| formula | symmetry | system | experiment | method | volume [Å³ per atom] |
|---|---|---|---|---|---|
| CGe2Si | P-4m2 | pressure: 3 GPa | - | LDA | 15.6 |
| Ir5Pt3 | P4/mmm | pressure: 2.5 GPa | - | HSE | 14.3 |
| AsBaP | P21/m | - | - | GGA-PBEsol | 26.0 |
| La2O3 | Pnma | - | La2O3 (Ia-3): volume 18.62 Å³/atom (diffraction) | SevenNet-0+D3(BJ) (machine-learned potential) | 15.5 |
| Pt3Ru2 | R-3m | +1.6% (0001) biaxial strain | - | r²SCAN | 14.9 |
| ZrTiO4 | I41md | - | - | GGA-PBEsol | 11.5 |
| MoNNb | P4/nmm | -1% (001) biaxial strain | - | HSE | 12.0 |
| TaNbMo10 | C2/m | - | - | PET-MAD-S 1.6 (machine-learned potential) | 16.1 |